Calculated properties

Sn2SiC [P3m1] was studied in r²SCAN, where its cell volume per atom equals 21.4 Å³ per atom.
Within r²SCAN, Cd2ZnSeSTe [Imm2] is found to have a cell volume per atom of 27.4 Å³ per atom.
Ga2S2Te [Cc] (-3% axial strain in the [100] direction) was studied in PBEsol, where its cell volume per atom equals 24.7 Å³ per atom.
Within HSE06, Ba2P [Pnnm] is found to have a cell volume per atom of 46.2 Å³ per atom.
Within BEEF-vdW, Cu4Ag [C2/m] is found to have a cell volume per atom of 13.6 Å³ per atom.
PtPd2Cu [Cmmm] was studied in LDA, where its cell volume per atom equals 13.7 Å³ per atom.
Within r²SCAN, ZnN6 [C2] (-0.8% biaxial strain in the (001) plane) is found to have a cell volume per atom of 13.9 Å³ per atom.
Within PBEsol, Cd2Zn3S2Se3 [Imm2] is found to have a cell volume per atom of 23.2 Å³ per atom.
Within PET-OMat-S+D3(BJ) (machine-learned potential), BAlAs2 [Pmm2] (+1.5% biaxial strain parallel to (001)) is found to have a cell volume per atom of 18.1 Å³ per atom.
Within HSE06, TiWC2 [R3m] is found to have a cell volume per atom of 10.1 Å³ per atom.
CoPt2Pd [P-1] was studied in MACE-MPA-0 (machine-learned potential), where its cell volume per atom equals 14.7 Å³ per atom.
Within WC, Sr4BaS5 [I4/mmm] is found to have a cell volume per atom of 28.0 Å³ per atom.
ordered Sn0.6Ge0.4S2 [P-3m1] (-2.4% biaxial strain parallel to (0001)) was studied in LDA, where its cell volume per atom equals 20.1 Å³ per atom.
BaSrCdB2O6 [Cm] was studied in PBEsol, where its cell volume per atom equals 12.8 Å³ per atom.
Within r²SCAN, LaScRhSi2 [I-4m2] is found to have a cell volume per atom of 19.6 Å³ per atom.
Within PBEsol, V5RhZn2 [P-4m2] is found to have a cell volume per atom of 13.0 Å³ per atom.
V2Pd [P4/nmm] (at 4 gigapascals) was studied in HSE06, where its cell volume per atom equals 13.4 Å³ per atom.
Within PBEsol, TaCr2C2N [Amm2] is found to have a cell volume per atom of 9.0 Å³ per atom.
Within SCAN, Ca2Pd [I4/mmm] is found to have a cell volume per atom of 28.2 Å³ per atom.
Within PBEsol, TaCo2As2 [P-3m1] is found to have a cell volume per atom of 14.5 Å³ per atom.
Within HSE06, NbAsS [Immm] (+1.5% axial strain in the [001] direction) is found to have a cell volume per atom of 17.2 Å³ per atom.
Cu6SnWSe4S4 [Imm2] (+0.8% biaxial strain in the (010) plane) was studied in r2SCAN+SOC, where its cell volume per atom equals 21.3 Å³ per atom.
Within r2SCAN+SOC, Ga3AlP2As2 [R3m] is found to have a cell volume per atom of 21.5 Å³ per atom.
Within rev-vdW-DF2, silicon carbide [P-6m2] (at 3 gigapascals) is found to have a cell volume per atom of 12.8 Å³ per atom. In experiments on SiC (R3m) at ambient pressure, the volume is 10.35 Å³/atom (diffraction).